CuBiO2 [No. 12]
functional: AM05
hole mass (harmonic mean over directions): 1.805 m_e

γ-GaSe [R3m], Ir substituting for Ga (site 2 of 2), 1 in 14
functional: HISS
computed widest gap near the Fermi level: 1.580 eV
computed gap between filled and empty levels: 1.580 eV
net spin moment of the cell: 2 μB
largest spin moment on one atom: 1.045 μB
expt.: undoped GaSe (R3m): band gap = 2.1 eV (Photoluminescence)

CoPt3Se8 [No. 166], 2D form, 2 layers
functional: r2SCAN+rVV10
cleavage energy: 0.44 J/m²

MgLaCuGa2 [No. 119]
functional: PET-OMAD-S (machine-learned potential)
volume: 19.8 Å³ per atom

L12 AuCu3 [Pm-3m], Fe substituting for Cu, 1 in 24
functional: r2SCAN+rVV10
remark: doubtful: it includes the strain energy of another functional's geometry
substitution energy: 0.65 eV

Hf2Nb2CN2 [No. 44]
functional: HSE06
density of states within about 0.4 eV of the Fermi level: 0.309 states/eV per atom

CsTlCl2 [No. 160], substitutional Cd on the Tl site, 25% Cd
functional: DD-r2SCANH
remark: doubtful
computed widest gap near the Fermi level: 3.025 eV

SrO2, (100) surface slab, about 10 Å thick, with S for the outermost O
functional: optB86b-vdW
ionization potential: 5.30 eV

V3C2 [R-3c], (0001) surface, 6.8 Å film
functional: r²SCAN
work function: 5.36 eV

In3GaAl3P7 [No. 160], substitutional Mg on the In site (site 1 of 3), 1 in 9
functional: HSE06
computed widest gap near the Fermi level: 1.701 eV
computed gap between filled and empty levels: 0.000 eV

Bi3Se3O (0001) [No. 176], 15.1 Å film
functional: r2SCAN+rVV10
surface energy: 0.31 J/m²

α-quartz GeO2 [No. 152], substitutional Te on the Ge site, 1 in 9
functional: r²SCAN
remark: doubtful: two programs disagree under PBEsol
substitution energy: 3.12 eV

famatinite Cu3SbS4 [No. 121], substitutional N on the S site, 12.5% N
functional: r²SCAN
lattice constant a: 5.263 Å
lattice constant c: 10.54 Å
mean distance from the doped site to its 4 nearest neighbours: 1.974 Å
change in volume per atom: -5.721 %

Ti3Mo2Al (101) [No. 123], 12.1 Å film
functional: PBEsol
work function: 3.58 eV

FeGa2Al6 [P-62m], (10-10) surface, 18.2 Å film
functional: MS-B86bl
net moment: 0.08 μB per atom

Rb2TeN2 [C2/c], neutral Te vacancy, 30-atom cell, from the pure elements
functional: HSE06
remark: doubtful: it includes the strain energy of another functional's geometry
defect formation energy: 3.97 eV

MgSc2In [No. 123], substitutional Hg on the In site, 1 in 8
functional: HISS
density of states within about 0.4 eV of the Fermi level: 0.449 states/eV per atom

ordered Mg0.25Zn0.75O (010) [No. 11], 7.5 Å film
functional: HSE06
computed band gap: 1.77 eV
expt.: Mg0.25Zn0.75O (alloy, P63mc): band gap = 3.83 eV (film, optical absorption)

Mg2RhAu [Fm-3m], neutral Rh-on-Mg antisite, 32-atom cell, from the pure elements
functional: PBEsol
defect formation energy: 1.75 eV

ZrW4Mo5 (110) [No. 123], 4.5 Å film
functional: PET-MAD-S 1.6 (machine-learned potential)
surface energy: 2.90 J/m²

Na3NbS2Se2 [No. 42], neutral vacant Nb site, 32-atom cell, from the pure elements
functional: MACE-MPA-0+D3(BJ) (machine-learned potential)
defect formation energy: 3.78 eV

TlCdF2Br [No. 99], 2D form, 1 layer
functional: LDA
remark: doubtful
ionization potential: 3.09 eV

La8As3PSe4 [No. 166], substitutional Br on the Se site (site 1 of 2), 1 in 8
functional: r2SCAN+rVV10
density of states within about 0.4 eV of the Fermi level: 0.438 states/eV per atom

Ag9Cu [C2/m], (100) surface, 9.9 Å film
functional: PBEsol
surface energy: 1.13 J/m²